Computed values

crystal  symmetry  case  theory  result  experimental value
LaZn2  P6/mmm  -  r²SCAN+SOC  D(E) averaged from about 0.4 eV below to about 0.4 eV above E_F 0.913 states/eV per atom  -
MoSTe  R3m  -  LDA  hole conductivity effective mass (directional harmonic mean) 0.943 m₀  -
fcc Ir  Fm-3m  -  PBEsol  average volume per atom 14 A^3/atom  volume = 14.15 Å³/atom (diffraction)
MoTe2  -  sheet, two layers, turned 180°, Te over Mo  LDA  adhesion energy between the two layers 0.249 J m-2  -
InGaSb2  P3m1  4 + 4 superlattice  PBEsol  formation enthalpy -0.1 eV atom⁻¹  -
alpha-BeBr2  -  -  HSE06@PBE  computed E_g 6.5 eV  -
FeCoB2  Pmn21  -  TPSS  magnetic moment per atom 0.3 μ_B/atom  -
SnSTe  -  atomically thin sheet, bilayer, parallel stacking, Te over Sn  LDA  D(E) averaged from about 0.2 eV below to about 0.2 eV above E_F 0.356 states/eV per atom  -